DFT results

compound & symmetry & system & theory & remark & result & expt. \\
\hline
CdZnGe & Cmcm & - & DFT (PBEsol) & doubtful: the cell's symmetry or starting geometry may have kept it from a lower structure & average DOS within approximately ±0.2 eV of the Fermi level 0.345 states/eV per atom & - \\
AgAl4Si & P4/mmm & - & AM05 & doubtful & average DOS within approximately ±0.2 eV of the Fermi level 0.360 states/eV per atom & - \\
ScNi4Cu & F-43m & at 6 GPa & DFT (r2SCAN) & - & average DOS within approximately ±0.2 eV of the Fermi level 0.970 states/eV per atom & - \\
TiPtZnIn & F-43m & - & SCAN & - & average DOS within approximately ±0.2 eV of the Fermi level 0.497 states/eV per atom; mean Fermi speed 3.887 10⁵ m/s & - \\
Hf3C2N & P-3m1 & - & DFT (PBEsol) & - & average DOS within approximately ±0.2 eV of the Fermi level 0.160 states/eV per atom; arithmetic mean of the Voigt and Reuss shear moduli 200.8 GPa; E_VRH 478.6 GPa; c11 524.3 GPa; c12 123.6 GPa; c13 131.8 GPa & - \\
β-ErH2 & Fm-3m & - & DFT (r2SCAN) & - & average DOS within approximately ±0.2 eV of the Fermi level 2.225 states/eV per atom; mean Fermi speed 0.553 10⁵ m/s; spin polarization around the Fermi energy -89.79 %; maximum local spin moment 2.675 Bohr magnetons & ordered moment 2.75 μB (powder, for Er, 166Er Mössbauer hyperfine field) \\
Sr2CoAuP & P4/mmm & - & hybrid DFT (HSE06) & - & average DOS within approximately ±0.2 eV of the Fermi level 0.377 states/eV per atom; c11 104.2 GPa; c12 16.53 GPa; c13 -0.80 GPa; c33 208.7 GPa; c44 -0.59 GPa & - \\
BaRh & P6_3/mmc & - & r²SCAN+rVV10 & - & average DOS within approximately ±0.2 eV of the Fermi level 0.581 states/eV per atom; mean Fermi speed 5.659 10⁵ m/s & - \\
MoPt3 & I4/mmm & - & r²SCAN+SOC & - & average DOS within approximately ±0.2 eV of the Fermi level 0.747 states/eV per atom & - \\
body-centered tetragonal In & - & - & DFT (LDA) & - & average DOS within approximately ±0.2 eV of the Fermi level 0.441 states/eV per atom; mean Fermi speed 15.28 10⁵ m/s & - \\
MgTi5 & P-6m2 & - & DFT (PBEsol) & - & average DOS within approximately ±0.2 eV of the Fermi level 1.024 states/eV per atom & - \\
Rh3Al5 & P4mm & in the Ag3Al5 lattice & HISS & - & average DOS within approximately ±0.2 eV of the Fermi level 0.385 states/eV per atom & - \\
ordered Hf0.5Zr0.5RuSb & P-4m2 & +2.4% strain along [110], no Poisson relaxation & DFT (r2SCAN) & - & average DOS within approximately ±0.2 eV of the Fermi level 1.270 states/eV per atom; strain-induced change in total energy 8.255 meV atom⁻¹; axial stress under uniaxial loading (tensile positive) 5.087 GPa & - \\
TaPt2S3Se3 & P3m1 & -2.4% [1-100] uniaxial strain & rMS-RPBEl & - & average DOS within approximately ±0.2 eV of the Fermi level 0.223 states/eV per atom & - \\
Ta2Ni & Fmmm & - & hybrid DFT (HSE06) & - & average DOS within approximately ±0.2 eV of the Fermi level 0.701 states/eV per atom; mean Fermi speed 4.759 10⁵ m/s & - \\
Co2NiAl & P4/mmm & -2% [110] uniaxial strain & hybrid DFT (HSE06) & - & average DOS within approximately ±0.2 eV of the Fermi level 0.270 states/eV per atom; spin polarization around the Fermi energy 2.09 %; maximum local spin moment 1.978 Bohr magnetons; strain-induced change in total energy 5.720 meV atom⁻¹; axial stress under uniaxial loading (tensile positive) -8.148 GPa & - \\